trigonal titanium vanadium sulfide TiV<sub>5</sub>S<sub>6</sub> (space group P-31m, trigonal) by PBEsol -> mean atomic volume 13.1 A^3/atom
tetragonal CaPd<sub>2</sub>GeSi (space group I4mm, tetragonal) by PBEsol -> mean atomic volume 17.7 A^3/atom
monoclinic Ag<sub>8</sub>In<sub>3</sub> intermetallic (space group C2/m, monoclinic) by PBEsol -> mean atomic volume 17.9 A^3/atom
Pb3GeSi4C4Sn4 (space group C2) by PBEsol (remark: doubtful: it relaxed to a cell whose proportions differ from the given one's by over 8%) -> mean atomic volume 20.0 A^3/atom
orthorhombic Zr<sub>6</sub>BiSb<sub>2</sub>O<sub>6</sub> (space group Fmmm, orthorhombic) by r2SCAN -> mean atomic volume 16.0 A^3/atom
SiTe2 (space group Ibam) by r²SCAN+D3(BJ) -> mean atomic volume 34.7 A^3/atom
tetragonal Fe<sub>2</sub>Al<sub>3</sub> intermetallic (space group I4/mmm, tetragonal) by MEAM (force field) -> mean atomic volume 13.2 A^3/atom
tetragonal calcium copper phosphide CaCu<sub>2</sub>P<sub>2</sub> (space group P4/nmm, tetragonal) by PBEsol -> mean atomic volume 15.3 A^3/atom
RhTeCl (space group C2/m) by rVV10 -> mean atomic volume 23.9 A^3/atom
AgAl (space group P4/mmm) by r2SCAN -> mean atomic volume 16.6 A^3/atom; vs lab value: AgAl (R-3m): volume 17.18 Å³/atom (diffraction)
Cu3HgCo4S8 (space group R-3m) by PET-OMat-S (machine-learned potential) -> mean atomic volume 16.8 A^3/atom
rhombohedral Ca<sub>2</sub>AsI (space group R-3m, rhombohedral) by HSE06 -> mean atomic volume 31.3 A^3/atom; vs lab value: volume 31.10 Å³/atom (diffraction)
tetragonal ordered Hf<sub>0.25</sub>Zr<sub>0.75</sub>O<sub>2</sub> (space group I-42m, tetragonal) by HSE06 -> mean atomic volume 11.1 A^3/atom
tetragonal Fe<sub>4</sub>Co<sub>4</sub>Ni<sub>5</sub> intermetallic (space group I4/m, tetragonal) by r2SCAN -> mean atomic volume 11.0 A^3/atom
monoclinic HfZrFe<sub>2</sub>Cu intermetallic (space group Cc, monoclinic) by PBEsol -> mean atomic volume 14.9 A^3/atom
CsCl-type VRu by r2SCAN -> mean atomic volume 13.4 A^3/atom; vs lab value: volume 13.37 Å³/atom (diffraction)